Simulation summary

Crystal; Symmetry; Case; Functional; Remark; Highest-frequency Γ mode without LO–TO splitting [cm^-1]; measured
SiSSe; Ima2; +1% biaxial strain in the (010) plane; HSE06+D3; without LO-TO splitting; 597; -
SiSn; R-3m; -; PET-OMat-S (machine-learned potential); without LO-TO splitting; 436; -
CaYIrRh3; R3m; +3.6% shear strain between [0001] and [1-100]; hybrid DFT (HSE06); without LO-TO splitting; 255; -
Ga5B3P8; R3m; -; DFT-PBEsol; without LO-TO splitting; 723; -
RbKPtC2; P3m1; -; DFT (LDA); without LO-TO splitting; 1828; -
anatase-type TaNO; -; -1.5% biaxial strain in the (001) plane; PET-MAD-S 1.6+D3(BJ) (machine-learned potential); without LO-TO splitting; 743; unstrained TaNO (P21/c): highest zone-centre phonon 835 cm⁻¹ (powder, Raman at ambient conditions)
LuCoH6; R-3m; +2.25% biaxial strain in the (0001) plane; DFT-PBEsol; without LO-TO splitting; 1994; -
Ca6MgCd3Ga2; I4mm; -; DFT (r2SCAN); without LO-TO splitting; 212; -
SrZnAl2O5; C2; -; SevenNet-0+D3(BJ) (machine-learned potential); without LO-TO splitting; 884; -
yttrium sulfofluoride; Pnma; -3% biaxial strain in the (001) plane; DFT (r2SCAN); without LO-TO splitting; 479; -
TaNb4Mo; Cmmm; -2% uniaxial strain along [100]; DFT-PBEsol; without LO-TO splitting; 242; -
MgHgZnSe3; P3m1; -3% biaxial strain in the (11-20) plane; PET-MAD-S 1.6 (machine-learned potential); without LO-TO splitting; 314; -